| compound | symmetry | system | theory | remark | result | measured |
|---|---|---|---|---|---|---|
| MgAg2SnSe4 | P-42m | +1.5% uniaxial strain along [001] | hybrid DFT (HSE06) | - | volume 27.7 Å³/atom | - |
| GaAl3SbAs3 | R3m | -3.6% uniaxial strain along [1-100] | GFN1-xTB (tight binding) | - | volume 22.8 Å³/atom | - |
| VCr2Rh9 | P-3m1 | - | PET-OMat-S (machine-learned potential) | - | lowest optical phonon at the zone centre (negative if imaginary) 103.2 cm⁻¹ | - |
| LaYP2 | P4/mmm | - | hybrid DFT (HSE06) | - | bulk modulus 82 GPa | - |
| Ga2NAs | R3m | - | DFT-PBEsol | - | density of states within about 0.2 eV of the Fermi level 0.138 states/eV per atom; resistivity times mean free path, ρλ (mean over directions) 44.69 10⁻¹⁶ Ω m²; resistivity times mean free path, ρλ (in the basal plane) 35.46 10⁻¹⁶ Ω m²; resistivity times mean free path, ρλ (along c) 93.17 10⁻¹⁶ Ω m² | - |
| TiPtIn | P6_3/mmc | - | hybrid DFT (HSE06) | - | theoretical band gap 0.00 eV | - |
| Ti6ZnSn2 | P-62m | - | DFT (r2SCAN) | - | volume 18.1 Å³/atom | - |
| silver aluminum sulfide | P3m1 | - | hybrid DFT (HSE06) | - | theoretical band gap 2.86 eV | AgAlS2 (chalcopyrite, I-42d): band gap 3.13 eV |
| PdNiSn | P4_2/mmc | - | AM05 | doubtful: it includes the strain energy of another functional's geometry | energy of formation -0.27 eV/atom | - |
| Sc3BiSe4Te2 | Cm | - | DFT (r2SCAN) | - | mean electron mass 0.68 m_e | - |
| PtCoNi2Si2 | P4mm | on the lattice of PtPdNi2Si2 | rev-vdW-DF2 | - | density of states within about 0.2 eV of the Fermi level 0.656 states/eV per atom; spin polarisation near the Fermi level -14.51 %; largest spin moment on one atom 0.115 μB | - |
| W2SiP | P4mm | - | hybrid DFT (HSE06) | - | lowest optical phonon at the zone centre (negative if imaginary) 162.3 cm⁻¹ | - |
| Zr4W | I4/m | on the lattice of Ta4W | DFT-PBEsol | - | lowest optical phonon at the zone centre (negative if imaginary) 126.6 cm⁻¹ | - |
| ordered MgS0.5Se0.5 | R-3m | +1% biaxial strain in the (0001) plane | evGW0@r2SCAN | - | theoretical smallest direct gap 4.429 eV | - |
| NiPd4Al5 | P4/mmm | on the lattice of NiCu4Al5 | DFT-PBEsol | - | density of states within about 0.2 eV of the Fermi level 0.317 states/eV per atom | - |
| MgLaAg2Cu2 | P-3m1 | - | DFT-PBEsol | without LO-TO splitting | top optical phonon 228 cm-1 | - |
| In2SeCl4 | I4/mmm | - | DFT (LDA) | doubtful | mean electronic relative permittivity 5.479; long-wavelength refractive index (mean over directions) 2.341 | - |
| Cu2Al2Te3Se | C2 | - | DFT (LDA) | - | hole mass (harmonic mean over directions) 0.249 m_e | - |
| K2InF5 | P4/mmm | - | hybrid DFT (HSE06) | - | theoretical smallest direct gap 6.777 eV | - |
| BeSn4SSe4 | R3m | on the lattice of BeZn4SSe4 | PET-OMat-S (machine-learned potential) | without LO-TO splitting | top optical phonon 422 cm-1 | - |
| K2AgOBr | P4/mmm | - | DFT-PBEsol | - | static permittivity 7.9 | - |
| NbMnFeSn | F-43m | - | PET-OMat-S (machine-learned potential) | - | lowest optical phonon at the zone centre (negative if imaginary) 173.0 cm⁻¹ | - |
| NiTi | P2_1/m | +3.6% shear strain between [100] and [010] | hybrid DFT (HSE06) | without LO-TO splitting | top optical phonon 259 cm-1 | - |
| B4P2AsSb | Pmm2 | at 15 GPa | LMBJ | - | theoretical smallest direct gap 1.169 eV | - |
| cuprous chromite | Cmcm | +1.5% uniaxial strain along [100] | DFT (LDA) | - | largest spin moment on one atom 2.857 μB | unstrained CuCrO2 (R-3m): ordered moment 2.8 μB (single crystal, for Cr, 5 K, neutron diffraction) |
| Ti2GaN | R-3m | +1.5% shear strain between [1-100] and [0001] | PET-OMat-S (machine-learned potential) | without LO-TO splitting | top optical phonon 600 cm-1 | - |
| GaScInN3 | P2/m | - | HISS | - | theoretical band gap 1.65 eV | - |
| Mo6AgNi | Pm-3 | - | MACE-MPA-0 (machine-learned potential) | - | energy of formation 0.21 eV/atom | - |
| Si5Ge3Sn2 | R3m | - | DFT (r2SCAN) | - | energy of formation 0.10 eV/atom | - |
| Cs2SnH6 | P-3m1 | - | MACE-MPA-0 (machine-learned potential) | - | bulk modulus 14 GPa | - |
| Ti2SnO6 | P-31m | - | DFT-PBEsol | - | mean electronic relative permittivity 6.307; long-wavelength refractive index (mean over directions) 2.511 | - |
| HgMn3SeTe3 | P3m1 | on the lattice of HgZn3SeTe3 | hybrid DFT (HSE06) | - | largest spin moment on one atom 4.614 μB | - |